Calculated properties

When Mn2FeNi (Pmm2) (at p = 4 GPa) is calculated with SG4, the average volume per atom is 10.0 A^3/atom.
When ordered W0.5Mo0.5 (Fd-3m) is calculated with r²SCAN+SOC, the average volume per atom is 15.8 A^3/atom.
We ran optB88-vdW on Ta3TiMo2 (P4/mmm) and found that its average volume per atom is 17.0 A^3/atom.
When Sc3CoAl3Si2 (P-62m) is calculated with GAM, the average volume per atom is 15.6 A^3/atom.
When GaBNP (Pmc21) is calculated with r²SCAN, the average volume per atom is 11.8 A^3/atom.
We ran WC on ordered Mg0.75Zn0.25Te (R-3m) and found that its average volume per atom is 25.7 A^3/atom.
We ran r²SCAN+SOC on V2In (I4/mmm) and found that its average volume per atom is 15.9 A^3/atom.
When Sc2C (P-3m1) (-0.5% isotropic strain within the (0001) plane) is calculated with HSE, the average volume per atom is 17.8 A^3/atom.
When ordered Cs0.5Rb0.5AuO2 (Amm2) (at p = 3 GPa) is calculated with r²SCAN, the average volume per atom is 20.0 A^3/atom.
When Zn2STe (P3m1) is calculated with r²SCAN, the average volume per atom is 23.9 A^3/atom.
In experiments on unstrained MgAu2F8 (P21/c), the volume is 14.02 Å³/atom (diffraction). We ran rVV10 on MgAu2F8 (C2/m) (-1.5% isotropic strain within the (001) plane) and found that its average volume per atom is 13.8 A^3/atom.
When TiRuIr6 (P4/mmm) is calculated with GGA-PBEsol, the average volume per atom is 14.0 A^3/atom.